When AsGePPbSn (P1) is calculated with DFT-r2SCAN, the mean atomic volume is 26.8 Å3/atom.

We ran EAM (force field) on Al₂Co₃Cu₃ (Amm2) (biaxially strained by +1.5% in the (001) plane) and found that its mean atomic volume is 12.8 Å3/atom.

We ran PET-OMat-S (machine-learned potential) on Cl₆In₂KTi (R3) (uniaxial strain ∥ [1-100]: -2%) and found that its mean atomic volume is 31.4 Å3/atom.

When HfIrLiSn (F-43m) is calculated with PET-OMat-S (machine-learned potential), the mean atomic volume is 16.8 Å3/atom.

We ran PET-OMat-S (machine-learned potential) on CaGa₂Li₂Y (P-3m1) and found that its mean atomic volume is 22.7 Å3/atom.

We ran DFT-r2SCAN on Cl₃FeRb (Pm-3m) and found that its mean atomic volume is 24.0 Å3/atom.

When Mn₃NiPt₄ (Cmmm) (uniaxial strain ∥ [100]: +1.2%) is calculated with DFT-PBEsol, the mean atomic volume is 13.6 Å3/atom.

When CrCo7 (P4/mmm) (+1.5% biaxial strain in the (001) plane) is calculated with DFT-r2SCAN (remark: doubtful), the mean atomic volume is 11.3 Å3/atom.

We ran HSE06+D3 on CFN (Imm2) (external pressure of 2 GPa) and found that its mean atomic volume is 14.3 Å3/atom.

We ran r2SCAN+D3(BJ) on SeTe₂ (R3m) and found that its mean atomic volume is 30.8 Å3/atom.

When TaMnPd6 (P-6m2) is calculated with DFT-r2SCAN, the mean atomic volume is 15.0 Å3/atom.

We ran rVV10 on C4H4GaI3N2 (P-1) (-2.4% biaxial strain in the (010) plane) and found that its mean atomic volume is 18.4 Å3/atom. Measurements on unstrained C4H4GaI3N2 (P-1) find a volume of 19.56 Å³/atom (123 K, diffraction).

When cubic Laves phase Co₂Hf is calculated with DFT-PBEsol, the mean atomic volume is 12.9 Å3/atom. As measured, it has a volume of 13.68 Å³/atom (diffraction).

When In₂PdRh (P4/mmm) (initial space group P4/mmm, form 1) is calculated with DFT-HSE06, the mean atomic volume is 16.9 Å3/atom.

When MnNi3Pt (I4mm) is calculated with DFT-r2SCAN (remark: not the ground state; doubtful), the mean atomic volume is 12.4 Å3/atom.

We ran PET-MAD-S 1.6 (machine-learned potential) on Ge₅Sn (Cm) (external pressure of 0.5 GPa) and found that its mean atomic volume is 24.8 Å3/atom.

We ran rev-vdW-DF2 on HfSe₃ (P2₁/m) (biaxially strained by -2% in the (001) plane) and found that its mean atomic volume is 22.6 Å3/atom.

When perovskite O₃ScY (uniaxial strain ∥ [100]: +0.5%) is calculated with DFT-r2SCAN, the mean atomic volume is 12.3 Å3/atom.

We ran DFT-r2SCAN on HfNi₄Si₄Ti₂Zr (Cm) (uniaxial strain ∥ [100]: +0.8%) and found that its mean atomic volume is 14.6 Å3/atom.

We ran rev-vdW-DF2 on NbS2 (P-6m2) (at 1 GPa) and found that its mean atomic volume is 20.2 Å3/atom.

We ran DFT-r2SCAN on SrTiV2O8 (P-3m1) (started as P-3) and found that its mean atomic volume is 14.6 Å3/atom.

When S₃SeSn₄ (Amm2) is calculated with rev-vdW-DF2, the mean atomic volume is 24.8 Å3/atom.

We ran PET-OMat-S (machine-learned potential) on FeSbSe (P2₁/c) (biaxially strained by -1.2% in the (001) plane) and found that its mean atomic volume is 17.8 Å3/atom.

When Cu₂SeTe₂Ti (Cmc2₁) (uniaxial strain ∥ [010]: -0.5%) is calculated with DFT-PBEsol, the mean atomic volume is 20.4 Å3/atom.

When C10H6O6 (C2/c) is calculated with rVV10, the mean atomic volume is 9.9 Å3/atom. In the lab, it shows a volume of 10.47 Å³/atom (296 K, diffraction).

We ran DFT-r2SCAN on Co₄Cu₃Ni₅ (Pmm2) (external pressure of 15 GPa) and found that its mean atomic volume is 10.2 Å3/atom.

When C₆H₈N₁₀O₁₀ (P-1) (biaxially strained by +1% in the (001) plane) is calculated with HSE06+D3, the mean atomic volume is 10.2 Å3/atom. Experiment gives unstrained C6H8N10O10 (P-1) a volume of 10.11 Å³/atom (173 K, diffraction).

When Ba2Mo2NO5 (P4/mmm) is calculated with vdW-DF3-opt1, the mean atomic volume is 13.1 Å3/atom.

We ran HSE06+D3 on AlGa₃Se₃Te (P3m1) (biaxially strained by +0.5% in the (0001) plane) and found that its mean atomic volume is 26.7 Å3/atom.

When TaCuAl (Imma) is calculated with EAM (force field) (remark: doubtful: it relaxed to a cell whose proportions differ from the given one's by over 8%), the mean atomic volume is 15.2 Å3/atom.

We ran EAM (force field) on AgCo4 (I4/m) (-3% biaxial strain in the (001) plane) and found that its mean atomic volume is 12.4 Å3/atom.

When CoPt₂Si₃Ti₃ (P3m1) (biaxially strained by -2% in the (0001) plane) is calculated with PET-OMAD-S (machine-learned potential), the mean atomic volume is 15.8 Å3/atom.